Compound & Symmetry & Case & Method & Remark & Result & expt. \\
\hline
tantalum(V) oxide & I4/mmm & - & LDA & - & cell volume per atom 18 Å3/atom & Ta2O5 (Pmmm): volume 12.73 Å³/atom (diffraction) \\
chromic oxide & R-3c & biaxial ε∥ = +1%, (0001) plane & LDA & - & total magnetic moment per atom 0.0 μ_B/atom & - \\
gallium(III) phosphide & - & biaxial ε∥ = +2%, (110) plane & GFN1-xTB (tight binding) & - & cell volume per atom 23 Å3/atom & unstrained GaP (F-43m): volume 20.24 Å³/atom (diffraction) \\
beta′-RuNb & - & [110] axis strained uniaxially by -1% & WC & - & density of electronic states g(E) within roughly 0.2 eV on either side of the Fermi level 1.151 states/eV per atom; average Fermi velocity 4.709 10⁵ m/s & - \\
ordered Mg₀.₅Zn₀.₅O & Pmc2₁ & [100] axis strained uniaxially by +1% & rigid-ion Morse (force field) & - & softest optical mode frequency at q = 0 (negative if unstable) 99.12 cm-1 & - \\
buetschliite (CaK₂C₂O₆) & - & +4.5% [1-100] uniaxial strain, lateral dimensions fixed & HSE06@PBE & - & calculated direct band gap 6.301 eV & - \\
ordered Mg₀.₅Zn₀.₅Te & R3m & - & PBEsol & without LO-TO splitting & maximum zone-center phonon frequency (no LO-TO splitting) 265 cm-1 & - \\
ordered KSn₀.₅Ge₀.₅Cl₃ & Pm & - & AM05 & - & cell volume per atom 30 Å3/atom & - \\
Cu₆CrTa & P2₁/m & - & PBE & - & E_form 0.2 eV atom⁻¹ & - \\
Co₂Sr₄O₇ & Cmce & - & r²SCAN & - & total magnetic moment per atom 0.3 μ_B/atom & - \\
HfSi₂O₆ & C222 & 4 GPa & MACE-MPA-0 (machine-learned potential) & - & cell volume per atom 16 Å3/atom & - \\
ordered Co₂Si₀.₇₅Ge₀.₂₅ & Pm & biaxial ε∥ = +1.5%, (001) plane & PBE & - & cell volume per atom 11 Å3/atom & - \\
tantalum(IV) sulfide & - & sheet, lattice parameters set to TaSe₂ values & PBE & - & density of electronic states g(E) within roughly 0.2 eV on either side of the Fermi level 0.628 states/eV per atom & - \\
titanium orthosilicate & Cmmm & biaxial ε∥ = +1%, (010) plane & MS2 & - & calculated direct band gap 1.465 eV & - \\
gallium(III) arsenide & - & [111] axis strained uniaxially by -3% & PBE+D3(BJ) & without LO-TO splitting & maximum zone-center phonon frequency (no LO-TO splitting) 277 cm-1 & unstrained GaAs (F-43m): highest zone-centre phonon 269.1 cm⁻¹ (polycrystal, 295 K, micro-Raman) \\
AlCuIr & F-43m & - & PBEsol & - & density of electronic states g(E) within roughly 0.2 eV on either side of the Fermi level 0.446 states/eV per atom; average Fermi velocity 4.967 10⁵ m/s & - \\
ScTaCl8 & P2 & - & PBE+D3(BJ) & - & longest Ta bond length in the first coordination shell 2.497 Å & - \\
GaScInN3 & P3m1 & - & GW (G0W0 from PBE) & - & calculated band-gap energy 2.2 eV & - \\
Li2SiWO6 & P4/m & - & r²SCAN & - & E_form -2.4 eV atom⁻¹ & - \\
ordered PbZr₀.₅Ti₀.₅O₃ & P4/mmm & 5 GPa & PBEsol & - & a-axis length 5.636 Å; length of lattice vector c 4.024 Å; D_calc 8.439 g cm⁻³; mean nearest-neighbour (NN) spacing 2.130 Å; shortest Pb–X distance (X in the first shell) 2.818 Å; longest Pb bond length in the first coordination shell 2.832 Å & - \\
Cd3Al2SnO8 & Cm & - & r²SCAN & - & calculated band-gap energy 1.4 eV & - \\
B20 AlPt & - & - & PBE & - & E_form -1.1 eV atom⁻¹ & formation enthalpy -47.95 kcal/mol (298 K) \\
rock-salt aluminum nitride & - & - & LDA & - & bulk modulus 267 GPa & bulk modulus 221 GPa (rocksalt) \\
MoCr₂O₉ & P4/mmm & 2.5 GPa & PBEsol & - & calculated band-gap energy 0.0 eV & - \\
Y₂GeSiO₇ & Cm & biaxial ε∥ = -1%, (010) plane & r²SCAN & - & electron effective mass m* 0.49 m0 & - \\
SnWNb₂Se₈ & Imm2 & - & PBE+D3(BJ) & doubtful & density of electronic states g(E) within roughly 0.4 eV on either side of the Fermi level 0.582 states/eV per atom & - \\
B2 cobalt aluminide & - & - & optB88-vdW & doubtful & density of electronic states g(E) within roughly 0.4 eV on either side of the Fermi level 0.448 states/eV per atom & - \\
Ru₇Nb₅AlTi & Amm2 & - & PBE & - & a-axis length 3.089 Å; b 4.420 Å; length of lattice vector c 31.74 Å; D_calc 9.557 g cm⁻³; mean nearest-neighbour (NN) spacing 2.668 Å; shortest Nb–X distance (X in the first shell) 2.641 Å & - \\
In₄La₃Cl & I4/mcm & biaxial ε∥ = -3%, (100) plane & PBEsol & - & cell volume per atom 26 Å3/atom & - \\
ordered W₀.₅Mo₀.₅S₂ & - & sheet & HSE06 & - & calculated band-gap energy 2.4 eV & - \\
Al₃AsSb₂ & P3m1 & - & PBEsol & doubtful & length of lattice vector c 20.91 Å & - \\
rock-salt praseodymium arsenide & - & - & PBEsol & - & cell volume per atom 26 Å3/atom & volume 26.96 Å³/atom (diffraction) \\